{"compound": "potassium aluminum hydride K2AlH5", "space_group": "P4/mmm", "method": "HSEsol", "computed least direct gap [eV]": 3.60, "density [g/cm³]": 1.52, "energy above competing phases [meV/atom]": -26}
{"compound": "yttrium gold gallium oxide Y11AuGa20O48", "space_group": "C2", "method": "r2SCANh", "computed least direct gap [eV]": 2.90, "density [g/cm³]": 5.98, "energy above competing phases [meV/atom]": 25}
{"compound": "ordered GaTe0.5S0.5", "space_group": "Pnnm", "method": "HSE06", "computed least direct gap [eV]": 1.39, "computed band gap with spin-orbit coupling [eV]": 1.31}
{"compound": "lead oxide PbO", "space_group": "Imma", "method": "HSE06", "computed least direct gap [eV]": 2.91, "density [g/cm³]": 8.20, "energy above competing phases [meV/atom]": 38, "experiment": "PbO (P4/nmm): smallest direct gap 2.84 eV (300 K, optical absorption); PbO (tetragonal, P4/nmm): density 9.43 g/cm³ (phase obtained by shock compression)"}
{"compound": "gruzdevite (Hg3Cu6Sb4S12)", "method": "HSE06", "computed least direct gap [eV]": 1.18, "computed band gap with spin-orbit coupling [eV]": 1.16, "density [g/cm³]": 5.58, "energy above competing phases [meV/atom]": -10, "experiment": "density 5.88 g/cm³ (gruzdevite, calculated from X-ray cell)"}
{"compound": "Al2Ca2SiO7", "space_group": "Cc", "method": "HSE06", "computed least direct gap [eV]": 5.69}
{"compound": "GeAs2O7", "space_group": "P2_1", "method": "HSE06", "computed least direct gap [eV]": 4.69, "computed band gap with spin-orbit coupling [eV]": 4.69}
{"compound": "UO2Cl2·H2O", "space_group": "P2_1/m", "system": "spin-unpolarized", "method": "r2SCAN+rVV10", "computed least direct gap [eV]": 2.38}
{"compound": "InGeSiAs", "space_group": "I2_12_12_1", "method": "HSE06", "computed least direct gap [eV]": 0.87}
{"compound": "2H-SnS2", "space_group": "P-3m1", "method": "HSE06+D3", "computed least direct gap [eV]": 2.84, "computed band gap with spin-orbit coupling [eV]": 2.19, "density [g/cm³]": 4.65, "energy above competing phases [meV/atom]": -81, "experiment": "smallest direct gap 2.88 eV (optical measurement), band gap 2.21 eV (CdI2 type, indirect, optical absorption), density 4.5 g/cm³ (288 to 298 K)"}
{"compound": "barium zirconium tin oxide Ba2ZrSnO6", "space_group": "P4/mmm", "method": "HSE06", "computed least direct gap [eV]": 3.71, "computed band gap with spin-orbit coupling [eV]": 3.38, "density [g/cm³]": 6.71, "energy above competing phases [meV/atom]": 20, "experiment": "BaZr0.5Sn0.5O3 (alloy, Pm-3m): band gap 4.2 eV (UV-vis diffuse reflectance at room temperature)"}
{"compound": "TlSbO4", "space_group": "P2/c", "method": "r²SCAN", "computed least direct gap [eV]": 1.10}
{"compound": "Cs2TlBr5", "space_group": "Pnma", "method": "HSE06", "computed least direct gap [eV]": 2.06}
{"compound": "chromium molybdenum oxide Cr3Mo2O12", "space_group": "Pbcn", "method": "HSE06", "computed least direct gap [eV]": 3.14}
{"compound": "Li2VO4H", "space_group": "P2_1", "method": "HSE06", "computed least direct gap [eV]": 5.50}
{"compound": "Bi4O7", "space_group": "P-1", "method": "HSE06", "computed least direct gap [eV]": 2.53, "computed band gap with spin-orbit coupling [eV]": 2.34, "density [g/cm³]": 9.12, "energy above competing phases [meV/atom]": 4, "experiment": "band gap 1.89 eV (optical gap quoted from earlier work), band gap 1.82 eV (powder, UV-vis diffuse reflectance)"}
{"compound": "ordered ZnZr0.5Ti0.5N2", "space_group": "P3m1", "method": "HSEsol", "computed least direct gap [eV]": 2.45, "computed band gap with spin-orbit coupling [eV]": 2.43, "density [g/cm³]": 6.06, "energy above competing phases [meV/atom]": 51}
{"compound": "trirutile VTa2O6", "method": "HSE06", "computed least direct gap [eV]": 1.63, "density [g/cm³]": 8.11, "energy above competing phases [meV/atom]": -47}
{"compound": "SnCaGeO5", "space_group": "C2/c", "method": "HSE06", "computed least direct gap [eV]": 4.54, "computed band gap with spin-orbit coupling [eV]": 4.53, "density [g/cm³]": 5.01, "energy above competing phases [meV/atom]": -16}
{"compound": "KCuPtS3", "space_group": "P-31m", "method": "HSE06", "computed least direct gap [eV]": 2.06, "computed band gap with spin-orbit coupling [eV]": 1.60}
{"compound": "barium tungsten selenide BaWSe4", "space_group": "Pnma", "method": "HSE06", "computed least direct gap [eV]": 1.75, "computed band gap with spin-orbit coupling [eV]": 1.61, "density [g/cm³]": 5.33, "energy above competing phases [meV/atom]": 174}
{"compound": "MgSnO2(OH)2", "space_group": "C2/m", "method": "r²SCAN", "computed least direct gap [eV]": 4.05}
{"compound": "TcNb7Cu2O20F", "space_group": "Cm", "method": "r2SCANh", "computed least direct gap [eV]": 1.67, "density [g/cm³]": 5.94, "energy above competing phases [meV/atom]": 68}
{"compound": "TaMnCoAl", "space_group": "F-43m", "method": "HSE06", "computed least direct gap [eV]": 1.57, "computed band gap with spin-orbit coupling [eV]": 1.33}
{"compound": "CdBiO2Cl", "space_group": "P4mm", "method": "HSE06", "computed least direct gap [eV]": 3.96}
{"compound": "orthorhombic MoCs2O4", "method": "HSE06", "computed least direct gap [eV]": 6.17, "computed band gap with spin-orbit coupling [eV]": 6.17}
{"compound": "rubidium copper sulfide RbCu3S2", "space_group": "P-3m1", "method": "HSE06", "computed least direct gap [eV]": 2.84, "computed band gap with spin-orbit coupling [eV]": 2.59}
{"compound": "HgCu2SiTe3Se", "space_group": "Cm", "method": "HSE06", "computed least direct gap [eV]": 0.81}
{"compound": "ordered Ga0.5Al1.5O3", "space_group": "R3", "method": "HSEsol", "computed least direct gap [eV]": 7.11, "computed band gap with spin-orbit coupling [eV]": 7.03, "density [g/cm³]": 4.77, "energy above competing phases [meV/atom]": 8, "experiment": "Ga0.5Al1.5O3 (alloy, R-3c): band gap 7.88 eV (film, XPS energy-loss onset)"}
{"compound": "cobalt vanadium fluoride Co2VF6", "space_group": "P4_2/mnm", "method": "r2SCAN+U", "computed least direct gap [eV]": 1.48}
{"compound": "InSeF", "space_group": "C2/m", "method": "HSE06", "computed least direct gap [eV]": 2.24, "computed band gap with spin-orbit coupling [eV]": 1.85}
{"compound": "NbB3O6", "space_group": "Pm", "method": "HSE06", "computed least direct gap [eV]": 2.15}